DFT-PBE gives 2H-AgInO2 (space group P63/mmc) (-1% biaxial strain in the (0001) plane) a unit-cell parameter a of 3.306 Å, a length of lattice vector c of 12.79 Å, a crystallographic density D$_x$ of 6.984 g/cm3, an average nearest-neighbor distance of 2.125 Å, a shortest center-to-vertex distance in the O coordination polyhedron of 2.099 Å and a longest O bond length in the first coordination shell of 2.202 Å.
rev-vdW-DF2 gives ZrTaTe4 (space group P-3m1) (-1.5% uniaxial strain along [11-20]) a unit-cell parameter a of 3.791 Å, a length of lattice vector c of 13.54 Å, a crystallographic density D$_x$ of 7.780 g/cm3, an average nearest-neighbor distance of 2.846 Å, a shortest center-to-vertex distance in the Zr coordination polyhedron of 2.879 Å and a longest Zr bond length in the first coordination shell of 2.887 Å.
DFT-PBE gives the Sm-Co-In-Sn compound Sm$_2$Co$_2$InSn$_3$ (space group Cmcm) a unit-cell parameter a of 4.437 Å, a lattice parameter b of 16.70 Å and a length of lattice vector c of 9.584 Å.
DFT-PBEsol predicts that Ba$_3$FeN$_3$ (barium iron nitride) (space group P6$_3$/m) has a unit-cell parameter a of 7.961 Å, a length of lattice vector c of 5.577 Å, a crystallographic density D$_x$ of 5.531 g/cm3, an average nearest-neighbor distance of 2.188 Å, a shortest center-to-vertex distance in the Fe coordination polyhedron of 1.722 Å and a longest Fe bond length in the first coordination shell of 1.722 Å.
rVV10 predicts that ordered SnS$_{0.5}$SeTe$_{0.5}$ (space group P3m1) has a unit-cell parameter a of 3.936 Å, a length of lattice vector c of 12.59 Å, a crystallographic density D$_x$ of 5.458 g/cm3 and an average nearest-neighbor distance of 2.815 Å.
DFT-r2SCAN predicts that Sr$_2$ScNbO$_6$ (strontium scandium niobium oxide) (space group I4/m) has a unit-cell parameter a of 5.674 Å, a length of lattice vector c of 8.172 Å, a crystallographic density D$_x$ of 5.165 g/cm3, an average nearest-neighbor distance of 2.123 Å, a shortest center-to-vertex distance in the Sr coordination polyhedron of 2.611 Å and a longest Sr bond length in the first coordination shell of 2.837 Å.
DFT-PBEsol predicts that ZnGaAlO$_4$ (zinc gallium aluminum oxide) (space group R3m) has a unit-cell parameter a of 3.124 Å, a length of lattice vector c of 25.70 Å, a crystallographic density D$_x$ of 5.186 g/cm3, an average nearest-neighbor distance of 1.926 Å, a shortest center-to-vertex distance in the Ga coordination polyhedron of 1.804 Å and a longest Ga bond length in the first coordination shell of 2.051 Å.
DFT-PBEsol gives eta2-AlCu (space group C2/m) (started as P-1) a unit-cell parameter a of 11.95 Å, a lattice parameter b of 4.066 Å, a length of lattice vector c of 6.840 Å, a crystallographic density D$_x$ of 5.511 g/cm3, an average nearest-neighbor distance of 2.445 Å and a β angle of the conventional unit cell of 124.9 degrees. As measured, it has a density of 5.31 g/cm³ (η).
PBE+U gives RbMnCrF$_6$ (rubidium manganese chromium fluoride) (space group Imma) a unit-cell parameter a of 7.520 Å, a lattice parameter b of 7.526 Å and a length of lattice vector c of 10.72 Å.
DFT-PBE gives marcasite-type FeSe$_2$ (space group Pnnm) (+2.4% uniaxial strain parallel to [010]) (remark: doubtful) a unit-cell parameter a of 4.787 Å, a lattice parameter b of 5.914 Å, a length of lattice vector c of 3.588 Å, a crystallographic density D$_x$ of 6.990 g/cm3, an average nearest-neighbor distance of 2.380 Å and a shortest center-to-vertex distance in the Fe coordination polyhedron of 2.380 Å. Experimentally, FeSe2 (Pnnm) has a = 4.789, b = 5.777, c = 3.579 Å (148 K, diffraction, on the paper's own axes). Experimentally, unstrained FeSe2 (ferroselite, Pnnm) has a density of 7.2 g/cm³ (directly measured, natural mineral).
DFT-PBE gives the Er-Ti-Ni compound ErTi$_3$Ni$_4$ (space group P4/mmm) a unit-cell parameter a of 4.283 Å and a length of lattice vector c of 6.478 Å.
PBE+U predicts that Na2Ni2Si2O7 (space group Ama2) has a unit-cell parameter a of 13.65 Å, a lattice parameter b of 9.472 Å and a length of lattice vector c of 5.136 Å.